Simulation summary

Ag3Al5 (#25); PBEsol; mean atomic volume: 16.2 Å^3/atom
Ag3BiS2Te2 (C2); mBEEF; mean atomic volume: 29.2 Å^3/atom
Ag2ZnSnS3Se (#1); r2SCAN; mean atomic volume: 23.8 Å^3/atom
Fe2CoIr6 (P-31m); PBEsol; mean atomic volume: 13.1 Å^3/atom
MoNi5 (#65); PBEsol; mean atomic volume: 11.1 Å^3/atom
Zr4PdAu (#65); PBEsol; mean atomic volume: 20.0 Å^3/atom
InAlPSb (#25), under biaxial strain of -1% in the (001) plane; PBEsol+D3(BJ); mean atomic volume: 26.0 Å^3/atom
MgTe (#216), uniaxially strained by -1.2% along [110]; PBEsol; mean atomic volume: 33.2 Å^3/atom [observed: unstrained MgTe (P63mc): volume = 33.00 Å³/atom (diffraction)]
Hf2ZrNbN4 (#156); r2SCAN+rVV10; mean atomic volume: 11.4 Å^3/atom
HfZrSn2S8 (#12); r2SCAN+D3(BJ); mean atomic volume: 23.0 Å^3/atom
Ta2AlC MAX phase (#194); SCAN+rVV10; mean atomic volume: 14.0 Å^3/atom
Sr2IrPtC2 (#47); LDA; mean atomic volume: 19.0 Å^3/atom
rock-salt SrO (Fm-3m), -0.8% uniaxial strain along [111]; rigid-ion Morse (force field); mean atomic volume: 17.0 Å^3/atom [observed: unstrained SrO (Fm-3m): volume = 14.99 Å³/atom (diffraction)]
AgCuZnAl (#216); PET-OMat-S (machine-learned potential); mean atomic volume: 14.7 Å^3/atom
TlGeSbBr6 (#149); PBEsol; mean atomic volume: 34.9 Å^3/atom
MgZn5O6 (#21); PBEsol; mean atomic volume: 11.8 Å^3/atom